Computed values

Calculations on face-centered cubic Ar with HSE06+D3 yield a computed minimum direct energy gap of 10.19 eV, a Hill-averaged shear modulus G$_{H}$ of 1.10 GPa, an E$_{Hill}$ of 2.83 GPa, an elastic stiffness coefficient c$_{11}$ of 3.09 GPa, an elastic stiffness coefficient c$_{12}$ of 1.82 GPa and an elastic stiffness coefficient c$_{44}$ of 1.58 GPa. Measurements on it find a band gap of 14.19 eV (fcc), a shear modulus of 1 GPa (solid, 76.8 K, Hill average of single-crystal elastic constants), a Young's modulus of 3.5 GPa (solid, 0 K), a C11 of 4.24 GPa (fcc, 10 K), a C12 of 2.39 GPa (fcc, 10 K) and a C44 of 2.25 GPa (fcc, 10 K).
Calculations on Sc$_{3}$YO$_{6}$ [R$\bar{3}$] with HSE06+BSE yield an exciton binding energy (lowest direct state) of 0.708 eV, an optical gap (lowest bright exciton) of 5.233 eV, a strong-absorption edge at α = 10 × 10⁴ cm⁻¹ of 5.113 eV, a R at 589 nm of 12.52 % and a n(589 nm) of 2.095.
Calculations on Ag2Cu3Al5 [Cm] (-1.6% biaxial strain in the (100) plane) with LDA yield a DOS within ~0.2 eV of E$_{F}$ of 0.228 states/eV per atom.
Calculations on Cs3Na3Sb2 [P3m1] with SG4 yield a mean atomic volume of 41.9 Å3/atom.
Calculations on BiAs$_{3}$Se$_{6}$ [P2$_{1}$/m] with HSE06 yield a computed bandgap of 0.98 eV.
Calculations on In$_{3}$KAs$_{2}$Se$_{2}$ [P$\bar{4}$m2] with PBEsol (remark: doubtful: the gap is so narrow that the bands may be inverted) yield a hole effective mass m$_{h}$* harmonically averaged over directions of 0.492 m_0.
Calculations on Zr2SiC [P63/mmc] with vdW-DF3-opt1 yield a ΔE$_{f}$ of -0.86 eV/atom.
With rev-vdW-DF2, we obtain for Ga$_{2}$CdSiO$_{6}$ [P$\bar{6}$m2] a mean atomic volume of 11.8 Å3/atom.
With HSE06, we obtain for Au4Ag4Pb [I4/mmm] a DOS within ~0.2 eV of E$_{F}$ of 0.230 states/eV per atom.
With r2SCAN+SOC, we obtain for Ni$_{2}$ZrSi$_{2}$ [I4/mmm] (+1% biaxial strain parallel to (100)) a DOS within ~0.2 eV of E$_{F}$ of 0.569 states/eV per atom.
Calculations on Mo$_{4}$WTa$_{5}$ [P4/mmm] with PBEsol yield a bulk modulus B of 249 GPa.
Calculations on SnAlCu$_{6}$ [P$\bar{6}$m2] with r2SCAN yield a mean atomic volume of 13.1 Å3/atom.
Calculations on delta′-NbN [P6$_{3}$/mmc] (uniaxial [11$\bar{2}$0] strain of -1.5%) with PET-OMat-S (machine-learned potential) yield a mean atomic volume of 10.9 Å3/atom. Measurements on unstrained NbN (P63/mmc) find a volume of 10.55 Å³/atom (diffraction).
With PBEsol, we obtain for Ni$_{3}$PdFeCu$_{3}$ [P4mm] a magnetization M of 0.48 μB per atom.
With PET-OMat-S (machine-learned potential), we obtain for Ga$_{2}$PtLa [Cmmm] (-1.5% biaxial strain parallel to (010)) a strain energy E$_{s}$ of 4.476 meV atom⁻¹ and a mean biaxial stress (tension positive) of -2.225 GPa.
Calculations on PbPtSr [P2$_{1}$3] (-1.5% biaxial strain parallel to (001)) with r2SCAN yield a crystal density of 9.135 g/cm3, a nearest-neighbor distance averaged over all atoms of 2.844 angstrom, a shortest bond length from Pt to its first coordination sphere of 2.685 angstrom, a maximum distance from Pt to its first-shell neighbors of 2.689 angstrom and a lattice strain perpendicular to the (001) planes of 1.731 %.
With PET-OMAD-S+D3(BJ) (machine-learned potential), we obtain for HfLi$_{2}$K$_{2}$Se$_{4}$ [C2/m] a mean atomic volume of 22.1 Å3/atom.
With PBEsol, we obtain for WBi$_{2}$O$_{6}$ [C2/m] a hole effective mass m$_{h}$* harmonically averaged over directions of 1.942 m_0.
With r2SCAN, we obtain for Nb4InGaC2 [P-6m2] (-2.4% biaxial strain in the (0001) plane) a unit-cell edge length a of 3.084 angstrom, a unit cell dimension c of 14.30 angstrom, a crystal density of 8.183 g/cm3, a nearest-neighbor distance averaged over all atoms of 2.361 angstrom, a shortest bond length from Ga to its first coordination sphere of 2.826 angstrom and a maximum distance from Ga to its first-shell neighbors of 3.084 angstrom.
With MACE-MPA-0 (machine-learned potential), we obtain for PbZrBaO$_{5}$ [C2/c] (+0.5% biaxial strain parallel to (100)) a strain energy E$_{s}$ of 0.478 meV atom⁻¹ and a mean biaxial stress (tension positive) of 0.874 GPa.
With SevenNet-0 (machine-learned potential), we obtain for FeRhPtNi [Pmmm] a lowest ω$_{opt}$(Γ) (< 0 if imaginary) of 106.5 cm⁻¹.
Calculations on Ti$_{3}$Ta$_{5}$ [Im$\bar{3}$m] with PBEsol yield a bulk modulus B of 170 GPa.
Calculations on AgCsS$_{3}$ [C2/c] (-1% biaxial strain parallel to (001)) with evGW0@r2SCAN yield a computed minimum direct energy gap of 3.452 eV.
With PET-OMat-S+D3(BJ) (machine-learned potential), we obtain for PdSrCl$_{6}$ [R$\bar{3}$m] a ΔE$_{f}$ of -1.42 eV/atom.
Calculations on Ga4SbAs3 [Cmc21] with PET-OMat-S+D3(BJ) (machine-learned potential) yield a mean atomic volume of 24.3 Å3/atom.
With LDA, we obtain for FeBaO$_{2}$H [P4/mmm] (++− spin pattern) a magnetization M of 0.19 μB per atom.
With r2SCAN, we obtain for Sn$_{2}$Cd$_{2}$SiO$_{8}$ [C2/m] a mean atomic volume of 12.9 Å3/atom.
Calculations on SnAg [Cmcm] with PBEsol yield a DOS within ~0.2 eV of E$_{F}$ of 0.366 states/eV per atom and an average band velocity magnitude at E$_{F}$ of 10.26 10⁵ m/s.
Calculations on NbGaSr$_{2}$O$_{6}$ [I4/m] with MACE-MPA-0 (machine-learned potential) (remark: without LO-TO splitting) yield a maximum zone-center phonon frequency (no LO-TO splitting) of 762 cm⁻¹.
Calculations on Rb2MgCdF6 [Fm-3m] with r2SCANh yield a computed minimum direct energy gap of 6.935 eV.
Calculations on FeAl$_{2}$V [Cmme] with r2SCAN (remark: doubtful: it includes the strain energy of another functional's geometry) yield an energy relative to the I4/mmm ordering of 142.6 meV atom⁻¹.
Calculations on Sr2NiO2Cl2 [I4/mmm] (spins alternating (101) planes) with r2SCAN yield a magnetization M of 0.00 μB per atom.